Al1 Nb1 O7 Sc2(010) surface (Cm), 8.9 Å thick film by GGA-PBEsol => electron affinity 2.74 eV
Al1 Mg1 Pt2(100) surface (I4/mmm), 10.2 Å thick film by r2SCAN+rVV10 => density of states within about 0.2 eV of the Fermi level 0.401 states/eV per atom
C3 N3 Si2 Ti8 (P-3m1), Sn atom occupying a Si lattice site, 25% Sn substitution by r2SCAN meta-GGA => lattice constant a 3.042 Å, lattice constant c 22.82 Å, mean distance from the doped site to its 12 nearest neighbours 2.988 Å, change in volume per atom 2.058 %
C15 TaV2 (Fd-3m) by WC+SOC => density of states within about 0.4 eV of the Fermi level 1.153 states/eV per atom
Ca1 N6 (Fddd) by r2SCAN meta-GGA => lattice constant a 5.923 Å, lattice constant b 11.06 Å, lattice constant c 11.26 Å, density 2.235 g/cm³, mean distance to the nearest neighbour 1.369 Å, mean distance from Ca to its 8 nearest neighbours 2.565 Å; vs lab value: a = 5.954, b = 11.036, c = 11.331 Å (single crystal, single-crystal X-ray diffraction, on the paper's own axes), density = 2.2 g/cm³
As4 Ga5 Sb1 (I-4), Pb atom occupying a Ga lattice site (next to 4 As), 1 out of 20 by DFT-LDA (remark: doubtful: it includes the strain energy of another functional's geometry) => substitution energy 1.43 eV
C1 Cr1 Fe2 Ga1 (P4/mmm), neutral Cr monovacancy, 30-atom supercell by r2SCAN+rVV10 => density of states within about 0.4 eV of the Fermi level 0.647 states/eV per atom, spin polarisation near the Fermi level -32.75 %, net spin moment of the cell 36.8 μB, largest spin moment on one atom 2.275 μB
In1 La4 Mg1 Pt4 (P4/m) by r2SCAN-L (remark: doubtful: it includes the strain energy of another functional's geometry) => energy of mixing from La2Pt2In and La2Pt2Mg in the P4/mbm structure -2.179 meV/atom
hexagonal BaTiO3 by SG4 => calculated widest gap near the Fermi level 1.820 eV, calculated gap between filled and empty levels 1.820 eV; vs lab value: BaTiO3 (tetragonal, P4mm): band gap = 3.3 eV
Ca1 Ge1 O3(001) surface (C2/c), 8.0 Å thick film by DFT-LDA (remark: doubtful: it includes the strain energy of another functional's geometry) => surface energy 1.17 J/m²
Be1 Mg1 Se2 (Cm), As atom occupying a Se lattice site (next to 1 Be), 1 out of 24 by PBEsol0 => calculated gap between filled and empty levels 1.964 eV, net spin moment of the cell 1 μB, largest spin moment on one atom 0.328 μB
Co3Si7 (Im-3m), Ge substituting for Si (4-fold site), 1 in 28 by vdW-DF-C09 (remark: doubtful: it includes the strain energy of another functional's geometry) => substitution energy 0.42 eV
Al1 Ga1 O2 Sr6 (Fm-3m) by MACE-MPA-0 (machine-learned potential) => volume 27.4 Å³ per atom
Sc1 Se2(001) surface (C2/m), 5.2 Å thick film by r2SCAN+rVV10 => surface energy 0.36 J/m²
wurtsalt ZnZrN2 (P3m1) by HSE06 hybrid DFT => calculated band gap 3.25 eV
C1 Ge10 Si5 (Pm), Al atom occupying a Ge lattice site (site 3 of 10), 1 out of 20 by GFN1-xTB (tight binding) => density of states within about 0.4 eV of the Fermi level 0.154 states/eV per atom
cubic spinel CuRh2O4, F atom occupying an O lattice site, 1 out of 16 by vdW-DF (remark: doubtful: the cells may differ in a second way, such as a distortion that only some of them made, so their differences needn't come from the stated change) => density of states within about 0.4 eV of the Fermi level 0.750 states/eV per atom, spin polarisation near the Fermi level -9.49 %
Ca1 Ge1 Ni1(100) surface (P4/nmm), 8.3 Å thick film by HISS (remark: doubtful: it includes the strain energy of another functional's geometry) => surface energy 0.90 J/m²
Au1 Cu4 (I4/mmm) by GGA-PBEsol => lowest optical phonon at the zone centre (negative if imaginary) 79.76 cm⁻¹
In3 Sb2(10-10) surface (P-3m1), 4.2 Å thick film by HSE06 hybrid DFT (remark: doubtful: it includes the strain energy of another functional's geometry) => surface energy 0.54 J/m²
Ga1 Ir1 O6 Sr1(11-20) surface (P312), 10.3 Å thick film by DFT-LDA (remark: doubtful: it includes the strain energy of another functional's geometry) => surface energy 1.01 J/m²
Cl2 F2 K1 Mn1 (C2/m), neutral K monovacancy, 24-atom supercell, referenced to the pure elements by HSE06 hybrid DFT (remark: not the ground state; doubtful: it includes the strain energy of another functional's geometry) => formation energy 5.88 eV
YPtPdIn (F-43m), (110) surface, 4.7 Å film by r2SCAN+SOC => work function 3.31 eV
Co4 Ir1 Ru2(11-20) surface (R3m), 6.5 Å thick film by r2SCAN meta-GGA => calculated band gap 0.00 eV